Calculated properties

TlGaPAs in P3m1, +1% uniaxial strain along [0001] by DFT-PBEsol (remark: doubtful) → average DOS within approximately ±0.2 eV of the Fermi level 0.048 states/eV per atom
YAlBN3 in P3m1 by DFT-r2SCAN → harmonic mean of the directional hole effective masses 0.936 m_e
HfSnS2Te2, sheet, -1.5% uniaxial strain in its plane, at right angles to a shortest lattice vector by DFT-PBEsol → average DOS within approximately ±0.2 eV of the Fermi level 0.258 states/eV per atom, strain energy E_s 1.523 meV atom⁻¹, 2D uniaxial stress σ (positive in tension) -0.761 N/m
GaBNP in P3m1 by r²SCAN+rVV10 → formation enthalpy -0.36 eV atom⁻¹
bcc copper by PET-OMat-S (machine-learned potential) → elastic stiffness c11 135.3 GPa, elastic stiffness c12 148.7 GPa, elastic stiffness c44 98.07 GPa
ordered InAl₀.₅Ga₀.₅O₃ in R3, (0001) plane strained biaxially by -1% by DFT-PBE → volume 10.9 Å^3/atom
ordered W₀.₇₅Mo₀.₂₅O₃ in P4, (001) plane strained biaxially by +1.5%, remaining dimensions unchanged by DFT-PBE → strain energy E_s 3.320 meV atom⁻¹, average in-plane stress (σ_xx + σ_yy)/2 (tensile > 0) 3.771 GPa
LiAg₂Cd in Fm3̄m by PBEsol+D3(BJ) → average DOS within approximately ±0.2 eV of the Fermi level 0.318 states/eV per atom, average Fermi velocity 11.38 10⁵ m/s
TaGe2 in I4/mmm by SevenNet-l3i5 (machine-learned potential) (remark: without LO-TO splitting) → maximum zone-center phonon frequency (no LO-TO splitting) 212 1/cm
TaMn₂IrCo₂ in Pmma by DFT-PBE → net magnetic moment μ 0.00 Bohr magnetons per atom
ordered Cd₀.₂₅Mg₀.₂₅Hg₀.₅S₀.₂₅Te₀.₇₅ in Pmm2 by DFT-HSE06 → computed band gap 0.73 eV
CoTi in Pm3̄m by LAK (remark: doubtful) → volume 14.1 Å^3/atom
BiNbO4 in P-1 by DFT-r2SCAN → ΔE (vs. P4̄m2 phase) -270.8 meV atom⁻¹
AgNiGaF₆ in P3̄1c by PBE+U → lattice constant a 5.426 Å, unit-cell edge length c 8.934 Å
NiAs-type CuSn in P6₃/mmc by revPBE → average DOS within approximately ±0.2 eV of the Fermi level 0.312 states/eV per atom, average Fermi velocity 11.84 10⁵ m/s
Sc₂Ru₃Ni₃C₂ in P4̄m2, (001) plane strained biaxially by -2% by MACE-MPA-0 (machine-learned potential) → strain energy E_s 12.33 meV atom⁻¹, average in-plane stress (σ_xx + σ_yy)/2 (tensile > 0) -8.257 GPa
PtCu5Al2 in R-3m, at 2 GPa by DFT-PBE → volume 12.8 Å^3/atom
MgSn3Cd2O6 in P4mm by PBE+D3(BJ) → CBM effective mass 1.22 m_e
InGaAlAs3 in Imm2 by DFT-HSE06 → computed E_g (direct) 1.067 eV
VSe (vanadium monoselenide) in P6₃/mmc by PET-OMat-S (machine-learned potential) (remark: not the ground state) → volume 17.9 Å^3/atom [observed: volume = 16.59 Å³/atom (diffraction)]
ordered Hf₀.₅Zr₀.₅GeO₄ in Pmm2, at 2 gigapascals by HSE06@PBE → computed band gap 2.49 eV
ordered Ge₀.₅Si₀.₅O₂ in Pmn2₁, (001) plane strained biaxially by +2.4% by DFT-PBE → CBM effective mass 0.33 m_e
ZnSnO₂ in Pm by rev-vdW-DF2 → mean distance between the zinc site and the 4 closest atoms 2.031 Å
rutile germania in P4₂/mnm by AM05 (remark: doubtful: it includes the strain energy of another functional's geometry) → ΔE (vs. P6222 phase) -102.5 meV atom⁻¹